Calculated properties

At the DFT-HSE06 level, Mg2Ni2RhO6 (space group C2/m) shows a calculated smallest direct gap of 0.69 eV.
At the DFT-HSE06 level, CuWO$_{4}$ (space group #14) shows a calculated smallest direct gap of 2.22 eV and a calculated E$_{g}$^SOC of 2.21 eV. In experiments on CuWO4 (triclinic, wolframite-related, P-1), the band gap is 2.3 eV (300 K, optical absorption).